Computed values

Q: What does r2SCAN meta-GGA give for BrF2Na (C2/m)?
A: The mean atomic volume is 17 Å^3/atom.

Task: estimate the r2SCAN meta-GGA result for AlV4 (R-3m).
Answer: mean atomic volume 14 Å^3/atom

Task: estimate the r2SCAN+rVV10 result for CaGePt2 (P6_3/mmc).
Answer: mean atomic volume 19 Å^3/atom

As measured, CrF2 (P21/c) has a volume of 12.96 Å³/atom (diffraction).
Task: estimate the GGA-PBE result for distorted rutile CrF2 (P21/c).
Answer: mean atomic volume 14 Å^3/atom

Experimentally, AgF2 (Pbca) has a volume of 13.59 Å³/atom (diffraction).
Task: estimate the GGA-PBE result for AgF2 (Pa-3).
Answer: mean atomic volume 14 Å^3/atom

Experimentally, Ge (Fd-3m) has a volume of 22.64 Å³/atom (298 K, diffraction).
Task: estimate the r2SCAN meta-GGA result for 4H-Ge.
Answer: mean atomic volume 23 Å^3/atom

Task: estimate the r2SCAN meta-GGA result for Ag3Mn2O8 (C2/m).
Answer: mean atomic volume 13 Å^3/atom

Q: What does GGA-PBE give for LiMg3Sc3Si2 (P-62m)?
A: The mean atomic volume is 19 Å^3/atom.